According to HSE06, SiC (space group P63) has a computed bandgap of 3.42 eV. Experiment gives SiC (3C) a band gap of 2.3 eV (indirect; same value listed for 0 K and room temperature). At the PBEsol level, rhombohedral AgBiTeSe (space group R3m, rhombohedral) shows a V/N of 25.9 Å^3/atom. According to r²SCAN, a (321)-oriented cubic Sc$_{3}$Ru$_{4}$Sn surface (space group Im-3m, cubic) has a surface energy per unit area of 2.15 J/m². According to r2SCAN+U, rhombohedral lead nickelate (PbNiO$_{3}$) (space group R-3, rhombohedral) has a net magnetic moment μ of 0.00 Bohr magnetons per atom. At the r²SCAN level, tetragonal PdPt$_{4}$S$_{5}$ (space group P4$_{2}$/mmc, tetragonal) shows a computed bandgap of 0.44 eV. According to r²SCAN, Ti3MoC4 (space group R-3m) has a V/N of 10.1 Å^3/atom. According to r²SCAN, cubic Ca$_{3}$CdO$_{4}$ (space group Pm-3m, cubic) has a formation energy of -2.74 eV per atom. At the HSE06 level, orthorhombic indium(III) selenide (In$_{2}$Se$_{3}$) (space group Cmc2$_{1}$, orthorhombic) (carriers: electrons) shows a HSE06 conduction-band effective mass in the light-mass direction of 0.21 mₑ, a largest principal electron effective mass (HSE06) of 0.45 mₑ, an assured HSE06 electron DOS effective mass of 0.29 mₑ, an electron Fermi-surface complexity factor calculated with the HSE06 hybrid functional of 1, an assured Fermi surface complexity factor for electrons from HSE06 of 1 and a HSE06 minimum direct CB1–CB2 splitting near the CBM of 0.47 eV. At the r²SCAN level, cuspidine-type Gd$_{4}$Ga$_{2}$O$_{9}$ shows a formation energy of -3.19 eV per atom. At the r²SCAN level, triclinic Be$_{3}$Sn$_{2}$P$_{4}$Se (space group P1, triclinic) shows a V/N of 19.4 Å^3/atom. According to r²SCAN, monoclinic Cs$_{3}$Al$_{3}$OSe$_{4}$S (space group P2$_{1}$/c, monoclinic) has a largest eigenvalue of κ$_{lat}$ (r2SCAN, phonon BTE, T = 300 K) of 0.56 W m-1 K-1. At the r²SCAN level, the (131) surface of TaB (space group Cmcm) shows a work function φ of 3.72 eV. As measured, TaB (Cmcm) has a work function of 2.9 eV. At the DD-r2SCANH with spin-orbit coupling level, rhombohedral lanthanum aluminate (space group R-3c, rhombohedral) shows a computed bandgap of 6.25 eV. In experiments on it, the band gap is 5.6 eV (single crystal, optical measurement). According to r²SCAN, the (10-14) surface of BaLaSbSe (space group R3m) has a surface energy per unit area of 0.42 J/m². According to r2SCAN with the gap of HSE06, with independent particles, cubic antiperovskite Mg$_{3}$PN has an imaginary refractive index k of the film at 633 nm of 0.00 and a refractive index n of the film at 633 nm of 2.99. According to r2SCAN+rVV10, tetragonal Mg$_{5}$Bi$_{2}$Sb$_{8}$ (space group I4$_{1}$22, tetragonal) has a compression modulus of 33 GPa. At the r²SCAN level, tetragonal LiCaCuSiS$_{4}$ (space group I-4, tetragonal) shows an optical dielectric constant calculated with r2SCAN of 5.37. At the G0W0@r2SCAN, with spin-orbit coupling where it matters, at 300 K level, PdGeS (space group P213) (start: r²SCAN, carriers: electrons) shows a G0W0 electron density-of-states effective mass of 3.23 mₑ. At the r²SCAN level, a (021)-oriented surface of orthorhombic vanadium dioxide (VO$_{2}$) (space group Pbcn, orthorhombic) shows a work function φ of 5.67 eV. Measurements on VO2 (P21/c) find a work function of 4.81 eV. According to r²SCAN, a (100)-oriented orthorhombic Zr$_{4}$O$_{5}$N$_{2}$ surface (space group Fmm2, orthorhombic) has a surface energy per unit area of 1.56 J/m². According to r2SCAN+rVV10, K11Bi5O12 (space group Cm) has a crystal density of 4.67 g/cm³, an E$_{hull}$ (compound itself excluded from the hull) of 36 meV/atom and an energy of cohesion of 3.52 eV per atom. At the r2SCANh level, rhombohedral InTaO$_{3}$ (space group R-3, rhombohedral) shows a computed minimum direct band gap of 2.55 eV, a bandgap calculated with spin–orbit coupling (SOC) of 1.83 eV, a crystal density of 6.46 g/cm³ and an E$_{hull}$ (compound itself excluded from the hull) of 73 meV/atom. According to Boltzmann equation in the hybrid HSE06, AgGaSi2AsP3 (space group P1) (temperature: 300, grain: 50) has an orientationally averaged κ$_{ph}$ at room temperature from the BTE with HSE06 force constants of 13.60 W m-1 K-1, a lowest directional lattice thermal conductivity at room temperature from the Boltzmann transport equation with HSE06 of 11.91 W m-1 K-1, a κ$_{L}$ anisotropy (max/min) at room temperature from the HSE06 phonon BTE of 1.22, an average phonon broadening relative to mode frequency at room temperature from the BTE with the HSE06 hybrid functional of 0.74 %, a relative weight of the Wigner coherence term in κ$_{lat}$ at room temperature (BTE with the HSE06 hybrid functional) of 0.44 % and an average lattice thermal conductivity at room temperature for a grain size of 50 nm (HSE06) of 3.5 W m-1 K-1. At the r2SCAN+rVV10 level, orthorhombic Ag$_{2}$MgTe$_{2}$ (space group Fdd2, orthorhombic) shows a formation energy of -0.38 eV per atom.